Q: What does r2SCAN give for MoN4Sr3 (#15)?
A: The volume is 18.8 Å³ per atom.
Measurements on MoN4Sr3 (C2/c) find a volume of 18.70 Å³/atom (293 K, diffraction).

Task: estimate the r2SCAN result for Ge3La2 (#2).
Answer: volume 25.3 Å³ per atom

Task: estimate the r2SCANh result for C7Y4 (#14).
Answer: volume 14.4 Å³ per atom

Task: estimate the r2SCAN+rVV10 result for BCu2GaSe4 (#82).
Answer: volume 19.1 Å³ per atom